First-principles data

crystal & symmetry & case & method & result & measured \\
\hline
Mn$_2$Pd$_4$InSb & R-3m & - & DFT-r2SCAN & density 9.78 g/cm³; energy above competing phases 22 meV/atom; cohesive energy 3.99 eV/atom; states at Fermi level 0.37 per eV per atom & - \\
PuGa5 & I4/mmm & - & DFT-r2SCAN & density 8.43 g/cm³; energy above competing phases 1 meV/atom; cohesive energy 3.24 eV/atom; states at Fermi level 0.51 per eV per atom & - \\
KCuNb3O9 & Pnc2 & - & r2SCAN+U & volume 12.3 Å³/atom & - \\
Mn$_{24}$Fe$_5$ & Fmm2 & - & DFT-r2SCAN & shear modulus 45 GPa; Young's modulus 111 GPa & - \\
Ba2Mg3H10 & C2/m & (10-1) surface & DFT-r2SCAN & ionization energy 5.31 eV & - \\
SrIn$_2$P$_2$ & P6$_3$/mmc & - & DFT-r2SCAN & electronic permittivity by r2SCAN 9.95 & - \\
pyrochlore cadmium niobate & - & - & DFT-r2SCAN & volume 12.7 Å³/atom & volume = 12.67 Å³/atom (diffraction) \\
Ca2PI & R-3m & - & DFT-HSE06 & calculated band gap 2.45 eV & - \\
Ga$_4$GeSb$_2$Se & I-42m & - & DFT-r2SCAN & shear modulus 34 GPa; Young's modulus 85 GPa & - \\
TiVC2 & R-3m & - & DFT-r2SCAN & volume 9.5 Å³/atom & - \\
dilithium metasilicate & Cmc2$_1$ & - & r2SCAN+rVV10 & net magnetic moment 0.00 μB/atom & - \\
HfPtAl & P-62m & - & DFT-r2SCAN & density 12.80 g/cm³; energy above competing phases 7 meV/atom; cohesive energy 6.35 eV/atom; states at Fermi level 0.65 per eV per atom & - \\
Pd$_4$CuHg$_3$ & P4/mmm & - & DFT-r2SCAN & volume 16.4 Å³/atom & - \\
TiCoRuGa & F-43m & - & DFT-r2SCAN & net magnetic moment 0.00 μB/atom & - \\
Sr$_2$Ca$_2$Sb$_2$O & I4/mmm & - & r2SCAN+rVV10 & volume 27.4 Å³/atom & - \\
MnFe$_4$Al$_3$ & P4/mmm & - & DFT-r2SCAN & shear modulus 71 GPa; Young's modulus 179 GPa & - \\